Simulation summary

TaMoRuCoRh4 (space group Amm2); DFT-PBEsol; volume per atom: 13.6 Å3/atom
Co5Ni(10-10) surface (space group P-62m), d_slab = 3.7 Å; DFT-HSE06 (remark: doubtful: the run may have ended in a false, metastable or unconverged electronic or spin state); magnetization M: 1.85 μB/atom
Mn2Ti3O8 (space group C2/m); MACE-MPA-0 (machine-learned potential) (remark: not the ground state); θD from elastic constants: 485.4 K
Sn2Si5 (space group C2/m), (100) surface, 16.4 Å film, hydrogen-capped; DFT-r2SCAN; electron affinity χ: 4.00 eV
RbFeS2O8 (space group P-3); DFT (LDA) (remark: not the ground state); maximum site-projected spin moment: 4.146 μ_B
Ti4ZnGa11 (space group P4mm); SevenNet-l3i5 (machine-learned potential); bulk modulus K: 103 GPa
TiNi3Zn2 (space group P-3m1); DFT-r2SCAN; density of states within about 0.4 eV of the Fermi energy: 0.662 states/eV per atom
CsRbCd2SbAs (space group Imm2); DFT-PBEsol; formation enthalpy: -0.40 eV atom⁻¹
LiGaO2 (space group I-42d), neutral O vacancy defect, 32-atom host supercell; DFT-PBEsol; calculated widest DOS gap near the Fermi level EF: 2.757 eV; calculated HOMO-LUMO energy gap ΔEHL: 2.757 eV; vs expt.: undoped LiGaO2 (Pna21): band gap = 5.6 eV (powder, optical band gap)
MgCu2SiS2Te2 (space group Fmm2); HSE12; volume per atom: 22.9 Å3/atom
Ba4MgCuGe4O14 (space group P-4); DFT-PBEsol; formation enthalpy: -2.28 eV atom⁻¹
CaRhZn (space group Pnma), (010) surface, 13.1 Å film; DFT (LDA); density of states within about 0.2 eV of the Fermi energy: 0.435 states/eV per atom
IrO2 (space group P42/mnm), (101) surface, 10.3 Å film; DFT (LDA) (remark: doubtful: it includes the strain energy of another functional's geometry); E_surf: 2.22 J/m^2
Pd4Te (space group P-421c); rev-vdW-DF2; density of states within about 0.4 eV of the Fermi energy: 0.482 states/eV per atom
BaZrO3 (space group I4/mcm), Te incorporated on the Zr sublattice, sublattice concentration 1/8; DFT (LDA) (remark: doubtful: it includes the strain energy of another functional's geometry); energy of substitution: 8.05 eV
ordered In0.6Ga0.4As0.2Sb0.8 (space group P1); DFT-r2SCAN; cell parameter a: 4.444 Å; b lattice parameter: 6.316 Å; lattice parameter c: 11.74 Å